Computed values

| Crystal | Symmetry | System | Theory | Remark | Result | measured |
|---|---|---|---|---|---|---|
| beta-mercury sulfide | F$\bar{4}$3m, #216 | +2% isotropic strain within the (001) plane | PBEsol | without LO-TO splitting | highest Γ-point phonon frequency 173 cm^-1 | HgS (F-43m): highest zone-centre phonon = 177 cm⁻¹ (film, optical spectra) |
| Pt$_{3}$Mg | Cmmm, #65 | - | PBEsol | - | mean atomic volume 15.0 Å^3/atom | Pt3Mg (P4/mmm): volume = 14.00 Å³/atom (diffraction) |
| Ag$_{2}$HgGeSSe$_{3}$ | Cm, #8 | -0.5% isotropic strain within the (001) plane | PBEsol | without LO-TO splitting | highest Γ-point phonon frequency 341 cm^-1 | - |
| Mn$_{2}$CoGa | P4mm, #99 | in the unit cell of Mn$_{2}$CoAl | HSE06 | doubtful: it relaxed to a cell whose proportions differ from the given one's by over 8% | net magnetization 2.52 Bohr magnetons per atom | unstrained Mn2CoGa (F-43m): saturation moment per atom = 0.525 μB (5 K, magnetometry) |
| yttrium sulfide | P$\bar{3}$m1, #164 | - | LC-ωPBE | - | calculated energy band gap 7.37 eV | Y2S3 (monoclinic, P21/m): band gap = 2.58 eV |
| chalcopyrite copper aluminum ditelluride | - | -1.6% isotropic strain within the (001) plane | r2SCAN | - | mean atomic volume 27.0 Å^3/atom | - |
| La$_{2}$ScZrP$_{4}$ | P2/m, #10 | - | r2SCAN | - | average distance from the La site to its 6 nearest neighbors 2.958 angstrom | - |
| BiSb$_{3}$S$_{4}$Te$_{2}$ | Pm, #6 | - | r2SCAN+D3(BJ) | - | electron effective mass 0.21 m0 | - |